BiPO4 (Cmcm), at 6 GPa / PBE0 / computed band gap: 5.94 eV [experiment: BiPO4 (P21/c) at ambient pressure: band gap 4.49 eV (powder, diffuse reflectance)]